Computed values

1. Bi2Sb2SeTe5 (C2/m), two-dimensional structure, 2 layers: r2SCAN+rVV10 calculated lowest direct band-gap energy E_dir 0.542 eV
2. gallium oxide (Ga2O3), (100)-oriented film, about 12 Å thick, with In for the outermost Ga: GLLB-SC calculated lowest direct band-gap energy E_dir 4.173 eV
3. magnesium cadmium zinc oxide (MgCdZn2O4) (Amm2): HSEsol calculated lowest direct band-gap energy E_dir 2.185 eV
4. clinopyroxene MgGeO3 (C2/c), (001) surface, 10.2 Å film: DFT-r2SCAN calculated lowest direct band-gap energy E_dir 3.312 eV [lab value: bulk MgGeO3 (Pbca): optical gap 5.68 eV (polycrystal, 295 K, diffuse reflectance)]
5. InGaSSe (R3m), two-dimensional structure, 2 layers: optB86b-vdW calculated lowest direct band-gap energy E_dir 1.260 eV
6. GaAl2PAs2 (P3m1), (11-20) facet, 5.9 Å film: DFT-r2SCAN calculated lowest direct band-gap energy E_dir 0.702 eV
7. ZrO2 (P42/nmc), (100) surface, 9.1 Å film: HSE06@PBE calculated lowest direct band-gap energy E_dir 4.920 eV [lab value: ZrO2 (tetragonal, P42/nmc): smallest direct gap 5.87 eV (film, nanostructure, 5 nm layers in Al2O3 nanolaminate, Al2O3 absorption subtracted, optical transmission and reflection)]
8. SrCaSTe (R3m), (11-20) facet, 11.0 Å film: DFT-HSE06 calculated lowest direct band-gap energy E_dir 2.437 eV
9. GeSi3C3Sn (P3m1), (11-20) facet, 6.7 Å film: DFT (LDA) calculated lowest direct band-gap energy E_dir 0.588 eV
10. Sb2Te3 (Pnma): HSE06@PBE calculated lowest direct band-gap energy E_dir 0.778 eV
11. beta-BeO: HSEsol calculated lowest direct band-gap energy E_dir 9.000 eV [lab value: BeO (P63mc): band gap 10.6 eV]
12. ordered PbTe0.5S0.5 (R-3m): HSEsol calculated lowest direct band-gap energy E_dir 0.831 eV